compound, space group, system, theory, remark, result, measured
TaSi3C2Ge2, Pm, -, SevenNet-l3i5 (machine-learned potential), -, lowest optical-branch frequency at the BZ center (negative for an imaginary mode) 73.40 cm-1, -
GaIn3PAs3, "Pmm2, no. 25", -3% (001) biaxial strain, GGA-PBEsol, -, V/N 25.3 Å³/atom, -
Co6Fe, "R-3m, no. 166", +1.5% (0001) biaxial strain, PET-OMat-S (machine-learned potential), -, V/N 11.2 Å³/atom, -
HfZrSe2Te2, -, sheet, HSEsol, "doubtful: the step to a band edge, which was taken from another method's bands, may not hold here", ionization energy 5.05 eV, -
Ti2SrSnO6, "P4/mmm, no. 123", -, LDA+U, -, V/N 11.7 Å³/atom, -
GaRu, "Pnma, no. 62", -, GGA-PBEsol, -, DOS within ~0.2 eV of E_F 1.082 states/eV per atom, -
SnTiHf2S8, -, freestanding sheet, HSE06 hybrid DFT, -, ionization energy 6.85 eV, -
As2S3, -, "freestanding sheet, +1% in-plane uniaxial strain perpendicular to the shortest lattice vector", SCAN, -, E_vac − E_CBM 3.84 eV, -
ZrNbBa2O6, "P4/mmm, no. 123", -, SevenNet-0 (machine-learned potential), -, incompressibility 151 GPa, -
SnGeSi4, "Imm2, no. 44", -0.75% (001) biaxial strain, PET-OMat-S (machine-learned potential), -, lowest optical-branch frequency at the BZ center (negative for an imaginary mode) 76.31 cm-1, -
MoZrN2, "P-6m2, no. 187", -, GGA-PBE, -, V/N 11.0 Å³/atom, -
NbTaMgO6, "P-421m, no. 113", +1.5% (100) biaxial strain, GGA-PBEsol, -, length of lattice vector c 9.303 Å; density 6.311 g/cm3; avg. NN distance r_NN 1.996 Å; minimum first-shell distance around Mg 2.081 Å; longest Mg bond length in the first coordination shell 2.135 Å; (100) out-of-plane strain -1.695 %, -
InScO3, "R3c, no. 161", -, LAK, -, calculated bandgap energy 3.48 eV, -
CuBS2, I-42d, -, DFT-LDA, -, calculated bandgap energy 1.65 eV, "band gap = 3.61 eV (powder, UV-Vis diffuse reflectance)"
In2GaAl2Sb5, Imm2, +1.5% shear strain between [010] and [100], PET-MAD-S 1.6+D3(BJ) (machine-learned potential), -, strain energy 0.310 meV atom⁻¹; σ_shear 0.221 GPa, -
Zn3Hg2SeTe4, "Imm2, no. 44", -, HSEsol, -, calculated E_g^dir 0.931 eV, -